First-principles data

Q: What does PBE give for MgZnSi2O6 (space group R3) (on the lattice of MgZnGe2O6)?
A: The mean electron effective mass is 0.31 electron masses.

Q: What does PBE give for zinc cadmium tungsten nitride (ZnCd2WN4) (space group #7) (biaxial ε∥ = +1.5%, (001) plane)?
A: The mean electron effective mass is 0.75 electron masses.

Q: What does r2SCAN give for ordered Mg0.5Zn0.5Si0.5Ge0.5O3 (space group #146) (biaxial ε∥ = -3%, (0001) plane)?
A: The mean electron effective mass is 0.36 electron masses.

Task: estimate the PBE result for scandium aluminum nitride (Sc5AlN6) (space group #12) (remark: doubtful: the gap is so narrow that the bands may be inverted).
Answer: mean electron effective mass 0.22 electron masses

Q: What does r2SCAN give for CaMg2AsBi (space group #156) (remark: doubtful)?
A: The mean electron effective mass is 0.35 electron masses.

Q: What does PBE give for Bi2O2Se (space group #139)?
A: The mean electron effective mass is 0.16 electron masses.
When Bi2O2Se (I4/mmm) is measured, the electron mass is 0.14 m_e (body-centred tetragonal, single crystal, in the basal plane, 10 K, ARPES).

Q: What does PBE give for ordered W0.75Mo0.25O3 (space group #107) (remark: doubtful)?
A: The mean electron effective mass is 0.23 electron masses.

Task: estimate the rev-vdW-DF2 result for PbZnS2 (space group P-6m2) (remark: doubtful).
Answer: mean electron effective mass 0.22 electron masses